Formula & Symmetry & lab value & Theory & Result \\
\hline
B2 NpAs & - & NpAs (Fm-3m): volume = 24.67 Å³/atom (diffraction) & r2SCAN & volume 23.0 Å³ per atom \\
TlPbVO5 & C2/c & - & r2SCAN & energy above hull 0.0 meV/atom; cohesive energy 4.73 eV/atom; density 7.50 g/cm³; formation energy with spin-orbit coupling -1.700 eV/atom \\
KEr(SO$_{4}$)$_{2}$ & P2$_{1}$/c, #14 & - & r2SCAN & mean Bader charge (K) 0.90 e; mean Bader charge (Er) 2.36 e; mean Bader charge (S) 4.11 e; mean Bader charge (O) -1.44 e \\
Zr$_{2}$TiTe$_{6}$ & C2/m, #12 & - & HSE06 & theoretical band gap 0.00 eV \\
C$_{15}$H$_{14}$O$_{2}$ & P$\bar{1}$, #2 & - & r2SCAN+rVV10 & hole mass (at 2° from b) 5.4 m_e \\
Fe5Pd2Pt5 & C2/m & - & r2SCAN & states at the Fermi level 0.57 per eV per atom \\
LaAlH$_{6}$ & R$\bar{3}$m, #166 & - & r2SCAN & quadrupole coupling size (Al) 6.93 MHz; highest NQR line (Al) 2.08 MHz; field gradient Vzz (H) 0.69 ×10²¹ V/m²; field gradient's asymmetry (H) 0.67; quadrupole coupling size (H) 0.048 MHz; highest NQR line (H) 0.044 MHz \\
Rb$_{2}$MnGeI$_{6}$ & P1, #1 & - & r2SCAN+U+rVV10 & mean Bader charge (Rb) 0.85 e; mean Bader charge (Mn) 1.14 e; mean Bader charge (Ge) 0.75 e; mean Bader charge (I) -0.60 e \\